Task: estimate the SCAN+rVV10 result for the barium indium oxide Ba2In2O5 (space group P4/mmm).
Answer: electron effective mass 0.21 m_0

Q: What does revM06 give for CrSi2 (space group Fddd)?
A: The computed E_g is 2.09 eV.
Measurements on CrSi2 (C40, P6222) find a band gap of 0.35 eV (thermal gap, resistivity and Hall effect).

Task: estimate the PBEsol+DMFT result for intermetallic NbCo5 (space group F-43m) (P = 6 GPa).
Answer: max. long-lived d moment (PM state) 1.301 μ_B, largest instantaneous d-shell moment m_inst 1.751 μ_B and quasiparticle mass enhancement 2.518

Q: What does AM05 give for Zr2CN (space group P63/mmc) (on the lattice of Nb2CN)?
A: The computed E_g is 0.00 eV.

Task: estimate the r2SCAN result for the strontium tungsten molybdenum oxide Sr2WMoO8 (space group I-4).
Answer: hole effective mass (harmonic mean over directions) 2.545 m_0 and ω_max(Γ) of the simulation cell 933.6 1/cm

Task: estimate the SevenNet-0 (machine-learned potential) result for the titanium tantalum molybdenum germanide TiTaMo2Ge2 (space group P4mm) (remark: without LO-TO splitting).
Answer: top zone-centre optical mode 227 1/cm

Task: estimate the PBEsol result for intermetallic Rh2ZnAl (space group P4/mmm).
Answer: density of states within about 0.2 eV of the Fermi energy 0.269 states/eV per atom, average band velocity magnitude at E_F 7.387 10⁵ m/s, VRH shear modulus G 104.4 GPa, Hill-averaged Young's modulus 268.2 GPa, C11 325.7 GPa and C12 148.7 GPa

Task: estimate the PET-OMat-S (machine-learned potential) result for the lead germanide Pb3Ge5 (space group Amm2) (+0.75% isotropic strain within the (010) plane) (remark: doubtful: it relaxed to a cell whose proportions differ from the given one's by over 8%; without LO-TO splitting).
Answer: top zone-centre optical mode 240 1/cm

Q: What does HSE06+D3(BJ) give for 2H-TaS2 (+1.5% isotropic strain within the (0001) plane)?
A: The density of states within about 0.2 eV of the Fermi energy is 0.635 states/eV per atom, the strain energy is 7.288 meV per atom and the mean in-plane stress σ_∥ (positive = tensile) is 4.321 GPa.

Q: What does r2SCAN give for Cu3PS4 (space group P-43m) (with the lattice vectors of Cu3PSe4) (remark: without LO-TO splitting)?
A: The top zone-centre optical mode is 359 1/cm.
In the lab, unstrained Cu3PS4 (Pmn21) shows a highest zone-centre phonon of 539 cm⁻¹ (298 K, A' mode, IR and Raman).

Q: What does PET-OMat-S (machine-learned potential) give for the ruthenium silicide Ru2Si3 (space group P63/mmc)?
A: The wavenumber of the lowest-lying optical phonon at the Brillouin zone centre (negative if imaginary) is 94.95 1/cm.

Task: estimate the SevenNet-l3i5 (machine-learned potential) result for the calcium lanthanum niobium oxide CaLaNb2O6 (space group R32).
Answer: wavenumber of the lowest-lying optical phonon at the Brillouin zone centre (negative if imaginary) -81.57 1/cm

Q: What does optB88-vdW give for intermetallic Au2ZnGa2 (space group P-3m1) (remark: doubtful: it includes the strain energy of another functional's geometry)?
A: The formation enthalpy is -0.15 eV atom⁻¹.

Task: estimate the SevenNet-0 (machine-learned potential) result for YZnGa2 (space group P4/mmm).
Answer: bulk elastic modulus 62 GPa

Q: What does PBEsol+DMFT give for Sc2TaNbO8 (space group P2)?
A: The max. long-lived d moment (PM state) is 0.000 μ_B and the largest instantaneous d-shell moment m_inst is 1.353 μ_B.

Q: What does G0W0+BSE give for the iron scandium fluoride FeScF6 (space group R-3) (with the lattice vectors of FeAuF6)?
A: The binding energy E_bind of the lowest momentum-direct exciton is 2.971 eV, the excitation energy of the lowest-lying bright excitonic state is 7.342 eV and the n_BSE(589 nm) is 1.457.

Task: estimate the B3LYP result for the barium oxide BaO2 (space group Cmcm).
Answer: computed E_g 4.47 eV

Task: estimate the r2SCAN result for In3NaP2Te2 (space group P-4m2) (-3% isotropic strain within the (001) plane).
Answer: wavenumber of the lowest-lying optical phonon at the Brillouin zone centre (negative if imaginary) 21.05 1/cm

Task: estimate the vdW-DF result for CdSbS2Br (space group C2/m).
Answer: V/N 27.0 Å3/atom
When it is measured, the volume is 24.56 Å³/atom (293 K, diffraction).

Task: estimate the mBEEF result for intermetallic Ni8LiCu3 (space group P-3m1) (remark: doubtful: it includes the strain energy of another functional's geometry).
Answer: E_mix (ref. Ni2Cu and Ni2Li, both P-3m1) -38.56 meV per atom

Task: estimate the PET-MAD-S 1.6 (machine-learned potential) result for InCu2BTe3Se (space group P1).
Answer: bulk elastic modulus 59 GPa

Q: What does PBEsol give for the potassium barium tin iodide K2BaSnI6 (space group R3)?
A: The formation enthalpy is -1.43 eV atom⁻¹.

Q: What does PBEsol give for Ga6AsSb5 (space group P3m1)?
A: The wavenumber of the lowest-lying optical phonon at the Brillouin zone centre (negative if imaginary) is 29.66 1/cm, the lattice thermal conductivity (κ_xx + κ_yy + κ_zz)/3 at 300 K is 18.17 W m-1 K-1, the κ_L perpendicular to c at 300 K is 19.44 W m-1 K-1 and the lattice thermal conductivity (κ_xx + κ_yy + κ_zz)/3 at 300 K with one isotope per element is 18.50 W m-1 K-1.

Q: What does HSE06 give for intermetallic VAl2W3 (space group P4/mmm)?
A: The formation enthalpy is 0.13 eV atom⁻¹.

Q: What does PET-OMat-S+D3(BJ) (machine-learned potential) give for Cs4Pt2S2TeSe (space group Cm)?
A: The bulk elastic modulus is 30 GPa.

Task: estimate the r2SCAN result for intermetallic NbAl (space group Fd-3m).
Answer: wavenumber of the lowest-lying optical phonon at the Brillouin zone centre (negative if imaginary) 204.3 1/cm

Q: What does PBEsol give for the zirconium nickel arsenide ZrNi2As2 (space group P-3m1)?
A: The wavenumber of the lowest-lying optical phonon at the Brillouin zone centre (negative if imaginary) is 89.27 1/cm.

Task: estimate the r²SCAN-L result for TaSn2 (space group I4/mcm).
Answer: formation enthalpy 0.06 eV atom⁻¹

Q: What does PBEsol give for intermetallic Co2NiAl3 (space group C2/m) (-4.5% isotropic strain within the (001) plane)?
A: The wavenumber of the lowest-lying optical phonon at the Brillouin zone centre (negative if imaginary) is 184.8 1/cm.

Q: What does PBEsol give for Ir4Sb4Se3S (space group R3) (with the lattice vectors of Ir4Bi4Se3S)?
A: The computed E_g is 1.04 eV.

Task: estimate the rev-vdW-DF2 result for the barium palladium gold phosphide Ba2PdAuP2 (space group P-6m2).
Answer: bulk elastic modulus 66 GPa

Task: estimate the PBEsol result for PbSnAu2Ag2O4 (space group C2).
Answer: bulk elastic modulus 60 GPa